Within HSE06, PdCs$_2$F$_3$Cl (Amm2) is found to have an average volume per atom of 27 Å³/atom.
BiCaS$_3$ (C2/m) was studied in PET-OMAD-S (machine-learned potential), where its average volume per atom equals 26 Å³/atom.
Cd$_3$BaS$_4$ (P4/mmm) (at 2 GPa) was studied in r2SCAN, where its average volume per atom equals 23 Å³/atom.
Within r2SCAN, InGaAl4Sb6 (P3m1) is found to have an average volume per atom of 30 Å³/atom.
Pd$_5$Sr (P6/mmm) was studied in SevenNet-l3i5 (machine-learned potential), where its average volume per atom equals 19 Å³/atom. As measured, Pd5Sr (P6/mmm) has a volume of 18.66 Å³/atom (diffraction).
Within PET-MAD-S 1.6 (machine-learned potential), K$_3$F$_2$Cl (P$\bar{3}$m1) is found to have an average volume per atom of 22 Å³/atom.
Al$_5$GaP$_6$ (P$\bar{4}$m2) (at 1 GPa) was studied in GFN1-xTB (tight binding), where its average volume per atom equals 21 Å³/atom.
CsC$_2$O$_2$ (C2/m) (-1.2% uniaxial deformation along [010]) was studied in MACE-MPA-0 (machine-learned potential) (remark: doubtful: it relaxed to a cell whose proportions differ from the given one's by over 8%), where its average volume per atom equals 20 Å³/atom.